Simulation summary

Crystal  Symmetry  Case  observed  Method  Cell volume per atom [Å³/atom]
monoclinic Li4CuFeO4  P2/m  -  -  MACE-MPA-0 (machine-learned potential)  10.0
cubic ordered Sr0.5Ba0.5RuO3  Fm-3m  at 8 GPa  -  MACE-MPA-0 (machine-learned potential)  12.5
YSc3As4  R-3m  -  -  PBEsol  20.8
monoclinic Sn3Se2O4  C2  -  -  MACE-MPA-0 (machine-learned potential)  24.9
Li2TaNbO6  R3  -1% uniaxial strain along [0001]  -  optB88-vdW  10.7
Pb2ZnI6  P3m1  -  -  SevenNet-l3i5+D3(BJ) (machine-learned potential)  37.5
CsYCdSe3  Cmcm  -2% biaxial strain in the (010) plane  unstrained CsYCdSe3 (Cmcm): volume 30.91 Å³/atom (153 K, diffraction)  PBE  32.0
hexagonal LaTiGe3  P63/mmc  -  -  PBE  20.6
orthorhombic ThCoGa4  Cmcm  ε_[001] = -1.5%, uniaxial  -  PET-OMat-S (machine-learned potential)  18.0
4H-Cu  P63/mmc  ε_[11-20] = +1.5%, uniaxial  unstrained Cu (Fm-3m): volume 11.79 Å³/atom (293 K, diffraction)  LDA  10.9
cubic SrTiO3  Pm-3m  at 10 GPa  SrTiO3 (Pm-3m) at ambient pressure: volume 11.85 Å³/atom (diffraction)  rigid-ion Morse (force field)  11.5
SnGeSiCO8  Imm2  -  -  PBEsol  11.8
orthorhombic La2S3  Pnma  -  volume 25.78 Å³/atom (diffraction)  PET-OMat-S (machine-learned potential)  25.2
rhombohedral ordered Mg0.25Zn0.75S  R3m  -  -  PBEsol  20.0
AgCuCl2  R-3m  -  -  PBEsol  17.7
orthorhombic Ge3Si11  Imm2  at 6 GPa  -  Tersoff (force field)  19.4
Hf4CN3  Cmmm  -0.75% uniaxial strain along [010]  -  PBEsol  11.5
orthorhombic Ru4CoNiAl6  Cmmm  -1% biaxial strain parallel to (001)  -  MACE-MPA-0 (machine-learned potential)  12.9
trigonal Pd2Cu2InSnBi2  P3m1  -  -  LDA  19.9
PtAuSn2  P-3m1  -  -  PBEsol  21.4
tetragonal PbTi2SnO6  P4/mmm  at 3 GPa  -  PBE  12.2
tetragonal TiMoRu2N2  P4mm  -  -  LDA  11.4
trigonal ordered W0.25Mo0.75Se0.25Te1.75  P3m1  ε_[11-20] = -3%, uniaxial  -  rev-vdW-DF2  24.3
In2Al3As5  C2  +1% biaxial strain in the (001) plane  -  PBE  26.0